Task: estimate the DFT-r2SCAN result for Zn2SnO4 (zinc orthostannate) in P4322, No. 95.
Answer: bulk modulus 165 GPa
Measurements on Zn2SnO4 (inverse cubic spinel, Fd-3m) find a bulk modulus of 150 GPa (300 K, high-pressure synchrotron powder XRD).

Task: estimate the DFT-r2SCAN result for the vanadium tungsten manganese boride VW2MnB4 in Pmm2, No. 25.
Answer: bulk modulus 301 GPa

Task: estimate the DFT-r2SCAN result for the Rb-Zn compound RbZn11 in I41/amd, No. 141.
Answer: bulk modulus 69 GPa

Task: estimate the DFT-r2SCAN result for HoTaO4 in C2/c.
Answer: bulk modulus 171 GPa

Q: What does r²SCAN+rVV10 give for the Zr-Co-Cu-Sn compound Zr2CoCuSn2 in I-42d, No. 122?
A: The bulk modulus is 129 GPa.

Task: estimate the DFT-r2SCAN result for GdTl2 in Cmmm.
Answer: bulk modulus 54 GPa

Q: What does r²SCAN+U give for perovskite DyVO3?
A: The bulk modulus is 202 GPa.

Task: estimate the DFT-r2SCAN result for the scandium gallium germanide Sc3Ga2Ge3 in I4cm, No. 108.
Answer: bulk modulus 86 GPa

Task: estimate the r²SCAN+rVV10 result for the hafnium telluride Hf3Te2 in I4/mmm, No. 139.
Answer: bulk modulus 56 GPa

Q: What does r²SCAN+rVV10 give for SiB3 (silicon triboride) in Imma, No. 74?
A: The bulk modulus is 165 GPa.

Q: What does DFT-r2SCAN give for the niobium boride Nb3B2 in P4/mbm, No. 127?
A: The bulk modulus is 245 GPa.

Task: estimate the r²SCAN+rVV10 result for the Ca-Mg compound CaMg12 in I4/mmm, No. 139.
Answer: bulk modulus 37 GPa

Task: estimate the r²SCAN+U result for SrCoRuO5 in P21/c.
Answer: bulk modulus 91 GPa

Q: What does r²SCAN+rVV10 give for OsPtSb6 in C2/m?
A: The bulk modulus is 106 GPa.

Q: What does DFT-r2SCAN give for La4NiSi5O18 in Pm?
A: The bulk modulus is 57 GPa.

Task: estimate the DFT-r2SCAN result for TiMo3B4 in Amm2.
Answer: bulk modulus 300 GPa

Q: What does DFT-r2SCAN give for ordered Hf0.5Zr0.5N in P4/mmm, No. 123?
A: The bulk modulus is 273 GPa.

Q: What does DFT-r2SCAN give for SrNiGe3 in I4mm?
A: The bulk modulus is 83 GPa.

Task: estimate the DFT-r2SCAN result for Pd8Au3 in C2/m.
Answer: bulk modulus 175 GPa

Q: What does DFT-r2SCAN give for Sc3MgPt2 in Pmc21?
A: The bulk modulus is 92 GPa.

Task: estimate the r²SCAN+rVV10 result for the rubidium indium oxide RbInO in C2/m, No. 12.
Answer: bulk modulus 28 GPa

Q: What does DFT-r2SCAN give for Ti2NbAl in Cmcm?
A: The bulk modulus is 134 GPa.

Q: What does r²SCAN+rVV10 give for ilmenite-type NaNbO3 in R-3?
A: The bulk modulus is 92 GPa.
Experiment gives NaNbO3 (Pbcm) a bulk modulus of 157.5 GPa (298 K).

Q: What does r²SCAN+rVV10 give for Li3Hg3Sn in R3m?
A: The bulk modulus is 41 GPa.

Task: estimate the DFT-PBEsol result for the bismuth scandium oxide BiSc2O2 in I4/mmm, No. 139.
Answer: bulk modulus 85 GPa

Q: What does r²SCAN+rVV10 give for AgBiOSe in P4/nmm?
A: The bulk modulus is 86 GPa.

Task: estimate the DFT-r2SCAN result for the titanium aluminum boride Ti2AlB2 in P-6m2, No. 187.
Answer: bulk modulus 166 GPa

Q: What does r²SCAN+D4 give for the thulium bismuth telluride TmBiTe3 in R3m, No. 160?
A: The bulk modulus is 28 GPa.

Task: estimate the DFT-r2SCAN result for Ni5GeSi in P4/mmm.
Answer: bulk modulus 203 GPa

Q: What does DFT-r2SCAN give for La2Au in Pnma?
A: The bulk modulus is 46 GPa.

Task: estimate the DFT-r2SCAN result for Zn2TiON2 in P63mc, No. 186.
Answer: bulk modulus 164 GPa

Q: What does DFT-PBEsol give for the Pr-Co-Al compound Pr2Co2Al in Immm, No. 71?
A: The bulk modulus is 88 GPa.